{"formula": "AuPd₂Sn₂Sb", "sg": "R3̄m, rhombohedral", "xc": "PET-OMAD-S (machine-learned potential)", "formation energy [eV/atom]": -0.2}
{"formula": "wurtzite BeSe", "sg": "P63mc", "case": "+1.5% biaxial strain in the (11-20) plane", "xc": "GFN1-xTB (tight binding)", "volume [Å³/atom]": 17}
{"formula": "ordered In₀.₇₅Ga₀.₂₅P", "sg": "P4̄3m, cubic", "xc": "PET-MAD-S 1.6 (machine-learned potential)", "formation energy [eV/atom]": -0.4}
{"formula": "ordered Sc₀.₅In₀.₂₅Al₀.₂₅N", "sg": "Cmmm, orthorhombic", "case": "-3% biaxial strain in the (100) plane, other dimensions held", "xc": "HSE06", "computed band gap [eV]": 1.9}
{"formula": "Pd₅Pt", "sg": "P4/mmm, tetragonal", "case": "on the lattice of Pd5Ni", "xc": "HSE06", "computed band gap [eV]": 0.0}
{"formula": "ordered Mo₀.₇₅W₀.₂₅S₃", "sg": "P4, tetragonal", "xc": "HSE06+D3", "volume [Å³/atom]": 24}
{"formula": "MgZn₂N₂", "sg": "P3̄m1, trigonal", "xc": "sX-LDA", "computed band gap [eV]": 1.2}
{"formula": "L10 NiFe", "case": "-3% uniaxial strain along [100]", "xc": "MACE-MPA-0 (machine-learned potential)", "volume [Å³/atom]": 11, "experimental value": "unstrained NiFe (P4/mmm): volume = 11.49 Å³/atom (diffraction)"}
{"formula": "Gd₃Ag₂Al", "sg": "P4/mmm, tetragonal", "xc": "HSE06", "density of states within about 0.4 eV of the Fermi level [states/eV per atom]": 0.609, "spin polarisation near the Fermi level [%]": 21.35, "largest spin moment on one atom [μB]": 7.282}
{"formula": "GaB₃N₃As", "sg": "R3m, rhombohedral", "xc": "r2SCAN", "density of states within about 0.2 eV of the Fermi level [states/eV per atom]": 0.059}
{"formula": "Au2GaBS4", "sg": "I-4", "xc": "HISS", "computed band gap [eV]": 2.1}
{"formula": "WFeCoSi", "sg": "F-43m", "case": "on the lattice of NbFeCoSi", "xc": "PBEsol", "lowest optical phonon at the zone centre (negative if imaginary) [cm⁻¹]": 180.7}
{"formula": "GaAlNP", "sg": "P3m1, trigonal", "case": "-2.25% uniaxial strain along [11-20], other dimensions held", "xc": "SOGGA11", "computed band gap [eV]": 0.0}
{"formula": "HP3-silicon(IV) sulfide", "xc": "r2SCAN", "static dielectric constant": 7}
{"formula": "Pb₂HgSnSe₄", "sg": "P2/m, monoclinic", "xc": "HSE06", "volume [Å³/atom]": 27}
{"formula": "β-divanadium pentoxide", "case": "+2.4% uniaxial strain along [100]", "xc": "LDA", "volume [Å³/atom]": 11, "experimental value": "unstrained V2O5 (Pmmn): volume = 12.65 Å³/atom (diffraction)"}
{"formula": "ZrRuAuZn", "sg": "I4̄m2, tetragonal", "xc": "WC", "density of states within about 0.2 eV of the Fermi level [states/eV per atom]": 0.402, "mean Fermi velocity [10⁵ m/s]": 5.492}
{"formula": "rock salt scandium monoselenide", "sg": "Fm3̄m, cubic", "case": "+2% biaxial strain in the (001) plane, other dimensions held", "xc": "HSE06", "density of states within about 0.2 eV of the Fermi level [states/eV per atom]": 0.507, "mean Fermi velocity [10⁵ m/s]": 7.986, "energy relative to the unstrained cell [meV/atom]": 11.65, "mean in-plane stress, positive in tension [GPa]": 4.271}
{"formula": "ordered In₀.₅Ga₀.₅Te₀.₅S₂.₅", "sg": "P1, triclinic", "xc": "r2SCAN", "electron effective mass [m_e]": 1.11}
{"formula": "Sn₇Ge₆PbSi₂", "sg": "Pm, monoclinic", "xc": "PBEsol", "formation energy [eV/atom]": 0.1}
{"formula": "CdSnAsSb", "sg": "R3m, rhombohedral", "case": "+4.5% uniaxial strain along [0001]", "xc": "r2SCAN", "lowest optical phonon at the zone centre (negative if imaginary) [cm⁻¹]": 40.72}
{"formula": "LaRu2Al2", "sg": "I4/mmm", "xc": "r2SCAN", "computed band gap [eV]": 0.0}
{"formula": "CdSc₂Ag", "sg": "P4/mmm, tetragonal", "case": "on the lattice of CdY2Ag", "xc": "PET-OMat-S (machine-learned potential)", "remark": "without LO-TO splitting", "highest zone-center phonon [cm-1]": 151}
{"formula": "Li₃AgCl₄", "sg": "I4̄2m, tetragonal", "xc": "PBEsol+D3(BJ)", "electron effective mass [m_e]": 0.47}